Simulation summary

Crystal	Symmetry	Case	Functional	Remark	Result	observed
HfSSe	P3m1, #156	-	SevenNet-0+D3(BJ) (machine-learned potential)	-	V/N 22.5 A^3/atom	-
NiAs-type BaO	P63/mmc	-0.8% uniaxial strain along [1-100]	DFT-PBEsol	-	V/N 19.8 A^3/atom	-
Janus SnSSe	-	at 1 GPa	MACE-MPA-0+D3(BJ) (machine-learned potential)	-	V/N 23.2 A^3/atom	-
yttrium manganese iron oxide Y2MnFeO6	P-6m2, #187	-	DFT-PBEsol	not the ground state	a 3.560 Å; c-axis lattice parameter 11.16 Å; density 5.215 g/cc; avg. NN distance rNN 1.971 Å	-
tetragonal NaTaO3	P4/mbm	-	DFT-r2SCAN	doubtful: it includes the strain energy of another functional's geometry	heat of formation -2.92 eV atom⁻¹	NaTaO3 (orthorhombic perovskite, Pnma): formation enthalpy -1378 kJ/mol, or -2.856 eV/atom (powder, 298 K, oxide melt solution calorimetry with thermochemical cycle)
CuZr	Cmcm	-	DFT-r2SCAN	-	heat of formation -0.14 eV atom⁻¹	-
Sr3O2Se	P-3m1, #164	-	DFT-PBEsol	-	lowest ω_opt(Γ) (< 0 if imaginary) 79.15 cm^-1; average high-frequency dielectric constant 4.852; long-wavelength index of refraction (isotropic average) 2.203	-
rock-salt InN	Fm-3m	-1.5% biaxial strain in the (001) plane	MACE-MPA-0 (machine-learned potential)	-	V/N 12.7 A^3/atom	unstrained InN (P63mc): volume 15.39 Å³/atom (diffraction)
Ru-Re compound RuRe4	I4/mmm, #139	at 3 GPa	DFT-PBEsol	-	DOS within ~0.2 eV of EF 0.949 states/eV per atom	-
tantalum tungsten sulfide TaWS4	-	ultrathin sheet, -3% biaxial strain in its plane	PET-OMAD-S (machine-learned potential)	-	elastic strain energy 26.24 meV atom⁻¹; average in-plane stress (tensile positive) -4.899 N/m	-
Ti2CN	Cm, #8	-	DFT-r2SCAN	-	DOS within ~0.4 eV of EF 0.299 states/eV per atom	-
PdPt2Ni2	Imm2	-	EAM (force field)	-	lowest ω_opt(Γ) (< 0 if imaginary) 66.84 cm^-1	-